Crystal; Space group; System; Functional; Result; observed
Co2Fe4NiPt; Amm2, no. 38; -2.4% uniaxial strain along [100]; PBEsol; "unit-cell parameter a 2.641 Å; cell parameter along the b axis 5.672 Å; lattice parameter c 12.25 Å; mass density 10.77 g/cc; average nearest-neighbor distance 2.419 Å; minimum first-shell coordination distance d_min of Co 2.383 Å"; -
Zn3SeTe2; P3m1; +2% biaxial strain in the (0001) plane; r2SCAN; "unit-cell parameter a 4.298 Å; lattice parameter c 20.55 Å; mass density 5.357 g/cc; average nearest-neighbor distance 2.577 Å; minimum first-shell coordination distance d_min of Te 2.640 Å; longest Te–neighbour distance in the first coordination sphere 2.653 Å"; -
N4Nb3Ta; R-3m, no. 166; at 4 GPa; PBE; "unit-cell parameter a 3.117 Å; lattice parameter c 30.41 Å; mass density 10.04 g/cc; average nearest-neighbor distance 2.192 Å; minimum first-shell coordination distance d_min of N 2.181 Å; longest N–neighbour distance in the first coordination sphere 2.225 Å"; -
N6Nb2Ti3V; Amm2, no. 38; +1.5% biaxial strain in the (001) plane; r2SCAN; "unit-cell parameter a 5.359 Å; cell parameter along the b axis 2.967 Å; lattice parameter c 15.05 Å; mass density 6.446 g/cc; average nearest-neighbor distance 2.130 Å; minimum first-shell coordination distance d_min of V 2.099 Å"; -
beta-gallium oxide; C2/m, no. 12; +2% biaxial strain in the (100) plane; PBEsol; "unit-cell parameter a 12.03 Å; cell parameter along the b axis 3.111 Å; lattice parameter c 5.930 Å; mass density 5.798 g/cc; average nearest-neighbor distance 1.872 Å; minimum first-shell coordination distance d_min of Ga 1.850 Å"; "Ga2O3 (C2/m): a = 12.226, b = 3.039, c = 5.808 Å (295 K, powder X-ray diffraction, on the paper's own axes); unstrained Ga2O3 (β, C2/m): density 5.88 g/cm³ (X-ray density)"
L12 Fe3Pt; Pm-3m, no. 221; -; PBEsol; "unit-cell parameter a 3.673 Å; mass density 12.15 g/cc; average nearest-neighbor distance 2.597 Å"; a = 3.73 Å (L1_2 cubic)
stishovite (SiO2); P42/mnm; at 8 GPa; PBEsol; "unit-cell parameter a 4.151 Å; lattice parameter c 2.669 Å; mass density 4.339 g/cc; average nearest-neighbor distance 1.758 Å; minimum first-shell coordination distance d_min of O 1.758 Å; longest O–neighbour distance in the first coordination sphere 1.790 Å"; SiO2 (stishovite, P42/mnm) at ambient pressure: a = 4.18, c = 2.667 Å, density 4.289 g/cm³
CGe3Si4; Amm2, no. 38; -3% uniaxial strain along [100]; PBEsol; "unit-cell parameter a 3.599 Å; cell parameter along the b axis 7.495 Å; lattice parameter c 10.66 Å; mass density 3.954 g/cc; average nearest-neighbor distance 2.159 Å; minimum first-shell coordination distance d_min of Ge 2.294 Å"; -